Ba$_4$SrAu (010) surface (P2$_1$/m, #11), thickness t = 16.7 Å by BLYP+D3(BJ) -> work function 0.43 eV
TaFeGe (P6$_3$mc, #186), niobium substituting for tantalum, 1/12 substitution by r²SCAN -> mean density of states in a window of roughly ±0.4 eV centred on E$_F$ 0.430 states/eV per atom, spin polarisation of the electronic states near the Fermi level -35.07 %, total magnetic moment per cell 18.58 μB, largest local magnetic moment (spin contribution) 1.900 μB
NiSiSe (Pca21) by r2SCAN+rVV10 (remark: doubtful: the gap is so narrow that the bands may be inverted) -> hole eff. mass (directional harmonic avg.) 0.367 m₀
ordered Hf$_{1.5}$Zr$_{1.5}$CP (Cm, #8) by HSE06 (remark: doubtful: it includes the strain energy of another functional's geometry) -> mixing enthalpy with respect to Cmcm Zr$_3$CP and Cmcm Hf$_3$CP -1.271 meV atom⁻¹
Rh$_4$ZnGe$_2$ (P4/mmm, #123), lithium substituting for zinc, 1/4 substitution by BEEF-vdW -> mean density of states in a window of roughly ±0.4 eV centred on E$_F$ 0.395 states/eV per atom
HfTa$_2$Nb$_2$ (0001) surface (R$\bar{3}$m, #166), thickness t = 9.5 Å by PBEsol -> work function 4.09 eV
ordered Cd$_{0.5}$Hg$_{0.5}$S (110) surface (I$\bar{4}$2d, #122), thickness t = 8.3 Å by r2SCAN+SOC (remark: doubtful: it includes the strain energy of another functional's geometry) -> specific surface energy 0.33 J/m²
NbPO5 (P4/nmm), Ta substituting for Nb, 1 in 4 by HSE06 (remark: doubtful: it includes the strain energy of another functional's geometry) -> substitutional energy -0.47 eV
AgSnBi (F$\bar{4}$3m, #216), neutral tin interstitial, relative to the pure elements, supercell of 24 atoms by PET-MAD-S 1.6 (machine-learned potential) -> defect formation energy 1.15 eV
ordered K$_{0.5}$Na$_{0.5}$Sr$_{0.5}$Ca$_{0.5}$Br$_3$ (R3, #146) by PBEsol+D3 -> m$_e$* 0.35 m₀
V$_2$HfTa$_2$C$_5$ (R3m, #160) by r²SCAN -> a-axis length 3.112 Å, c-axis length 37.61 Å
β-TeO$_3$, phosphorus substituting for tellurium, 1/8 substitution by PBEsol -> calculated largest energy gap near the Fermi level 0.913 eV, calculated E$_{gap}$ (HOMO-LUMO) 0.000 eV; vs measured: undoped TeO3 (VF3-type rhombohedral (phase I, beta-TeO3), R-3c): band gap = 3.25 eV (powder)
AgZn$_2$GaO$_4$ (I$\bar{4}$2m, #121), calcium substituting for silver, 1/4 substitution by r²SCAN -> a-axis length 4.896 Å, c-axis length 8.471 Å, mean distance between the dopant and its 4 nearest neighbours 2.248 Å, volume change per atom 0.908 %
ordered Ti$_2$PdSi$_{1.5}$Ge$_{0.5}$ (Amm2, #38) by LDA -> E$_{form}$ -0.82 eV atom⁻¹
TaNi$_6$Ga (P$\bar{6}$m2, #187), neutral nickel vacancy defect (site 1 of 2), relative to the pure elements, supercell of 24 atoms by HSE06 (remark: doubtful: it includes the strain energy of another functional's geometry) -> defect formation energy 1.61 eV
ordered Cd$_{0.75}$Hg$_{0.25}$Se$_{0.5}$Te$_{0.5}$ (Cmm2, #35), phosphorus substituting for selenium, 1/8 substitution by PBEsol+D3(BJ) -> calculated E$_{gap}$ (HOMO-LUMO) 0.000 eV
Ag$_2$BiAlS$_4$ (Pmn2$_1$, #31) by r²SCAN -> a-axis length 8.925 Å, b 6.719 Å, c-axis length 6.372 Å
Au (Fm-3m), Sc substituting for Au, 1 in 27 by AM05 (remark: doubtful: it includes the strain energy of another functional's geometry) -> substitutional energy -2.25 eV
PdCo$_3$SiGe$_3$ (010) surface (Cm, #8), thickness t = 7.1 Å by PBEsol -> specific surface energy 1.54 J/m²
YScAgCu (110) surface (P4mm, #99), thickness t = 7.2 Å by vdW-DF-cx -> mean density of states in a window of roughly ±0.2 eV centred on E$_F$ 0.876 states/eV per atom
Nb$_2$CuCS$_2$ (11$\bar{2}$0) surface (P3m1, #156), thickness t = 8.3 Å by PBEsol -> work function 4.60 eV
ordered Mg$_{0.4}$Cd$_{0.6}$S$_{0.6}$Se$_{0.4}$ (Cm, #8), phosphorus substituting for sulfur (next to 1 Cd and 3 Mg), 1/9 substitution by SevenNet-0 (machine-learned potential) -> substitutional energy 2.18 eV
In$_5$Ga$_2$As$_7$ (R3m, #160), neutral indium vacancy defect (site 2 of 5), 42-atom supercell by r²SCAN -> average outward breathing displacement of the defect's nearest neighbours -0.301 Å, largest displacement of a host atom 0.366 Å
Pd$_5$Ag$_3$ (Fmmm, #69) by r2SCAN-L -> mean density of states in a window of roughly ±0.2 eV centred on E$_F$ 0.721 states/eV per atom